compound, space group, case, observed, method, remark, result
2H-NbSe2, P63/mmc, -, "a = 3.442, c = 12.547 Å, density 6.3 g/cm³", r²SCAN+D3(BJ), -, unit-cell edge length a 3.460 Å; unit-cell edge length c 12.55 Å; ρ 6.401 g/cm³; mean nearest-neighbor separation 2.596 Å; minimum first-shell distance around Se 2.596 Å; largest Se–ligand distance in the first coordination shell 2.596 Å
inverse spinel Fe3O4, -, -, "a = 8.39 Å (spinel, 293 K), density 5.2 g/cm³ (inverse spinel)", DFT (PBE), not the ground state, unit-cell edge length a 8.517 Å; ρ 4.978 g/cm³; mean nearest-neighbor separation 1.976 Å; minimum first-shell distance around Fe 1.936 Å; largest Fe–ligand distance in the first coordination shell 2.078 Å
HfZr2NbO8, No. 25, under biaxial strain of +1.2% in the (001) plane, -, DFT (PBE), -, unit-cell edge length a 3.643 Å; b-axis length 3.643 Å; unit-cell edge length c 10.37 Å; ρ 7.017 g/cm³; mean nearest-neighbor separation 2.077 Å; minimum first-shell distance around O 2.058 Å
AlGa2N3, Imm2, at 8 GPa, -, r2SCAN meta-GGA, -, unit-cell edge length a 3.116 Å; b-axis length 9.347 Å; unit-cell edge length c 4.401 Å; ρ 5.401 g/cm³; mean nearest-neighbor separation 1.884 Å; average distance from the N site to its 4 nearest neighbors 1.908 Å
SiO2, No. 92, at 4 GPa, "SiO2 (cristobalite (tetragonal), P41212) at ambient pressure: a = 4.979 Å; SiO2 (cristobalite, P41212) at ambient pressure: density 2.26 g/cm³ (X-ray density, phase in fly ash sintered at 1200 C, X-ray diffraction)", DFT (PBEsol), -, unit-cell edge length a 4.747 Å; unit-cell edge length c 6.440 Å; ρ 2.750 g/cm³; mean nearest-neighbor separation 1.619 Å; minimum Si–neighbor distance d_min 1.619 Å
Ga2SeS, No. 160, at 4.5 GPa, -, PBE+D3(BJ), -, unit-cell edge length a 3.614 Å; unit-cell edge length c 22.14 Å; ρ 4.982 g/cm³; mean nearest-neighbor separation 2.381 Å; minimum first-shell distance around Ga 2.346 Å; largest Ga–ligand distance in the first coordination shell 2.425 Å
MgZn3O4, P3m1, -2.25% biaxial strain in the (10-10) plane, -, DFT (PBE), -, unit-cell edge length a 3.333 Å; unit-cell edge length c 20.57 Å; ρ 4.889 g/cm³; mean nearest-neighbor separation 1.985 Å; minimum first-shell distance around O 1.972 Å; largest O–ligand distance in the first coordination shell 2.005 Å
Ti2RuAl3, I-4m2, -1.2% biaxial strain in the (001) plane, -, DFT (PBEsol), -, unit-cell edge length a 3.976 Å; unit-cell edge length c 22.93 Å; ρ 5.089 g/cm³; mean nearest-neighbor separation 2.666 Å; minimum first-shell distance around Al 2.593 Å; largest Al–ligand distance in the first coordination shell 2.911 Å
Al2NP, No. 156, +2.4% strain applied along the [1-100] axis, -, DFT (PBE), -, unit-cell edge length a 3.545 Å; unit-cell edge length c 5.767 Å; ρ 2.660 g/cm³; mean nearest-neighbor separation 2.037 Å; minimum first-shell distance around P 2.266 Å; largest P–ligand distance in the first coordination shell 2.374 Å
Li2NiF5, C2/c, -, -, PBE+U, -, unit-cell edge length a 10.04 Å; b-axis length 4.933 Å; unit-cell edge length c 7.252 Å; lattice angle β of the conventional cell 112.7 °
CoWP, No. 62, +2% strain applied along the [010] axis, -, DFT (PBEsol), -, unit-cell edge length a 5.686 Å; b-axis length 3.785 Å; unit-cell edge length c 6.663 Å; ρ 12.68 g/cm³; mean nearest-neighbor separation 2.225 Å; minimum first-shell distance around Co 2.157 Å
Nb3ZrO8, No. 65, under biaxial strain of +2.4% in the (010) plane, -, r2SCAN meta-GGA, -, unit-cell edge length a 7.251 Å; b-axis length 9.830 Å; unit-cell edge length c 3.625 Å; ρ 6.400 g/cm³; mean nearest-neighbor separation 2.177 Å; minimum first-shell distance around Zr 2.210 Å